First-principles data

TiTa2N (P4/nmm) / PBEsol / volume 13.8 A^3/atom
4H-ZnS (P63mc), +2.4% uniaxial strain along [11-20] / vdW-DF3-opt2 / volume 19.7 A^3/atom [measured: unstrained ZnS (4-layer polytype, P63mc): volume 19.81 Å³/atom (diffraction)]
MgHfAuZn (F-43m) / LDA / C44 86.67 GPa / Poisson's ratio (Hill) 0.321 / aggregate compressional wave velocity V_P 4.249 km/s / transverse acoustic velocity v_T in polycrystalline form 2.180 km/s / elastic Debye temperature θ_D 284.5 K
AuCuIn2S4 (I-4, no. 82) / HSE06 / CBM effective mass 0.11 mₑ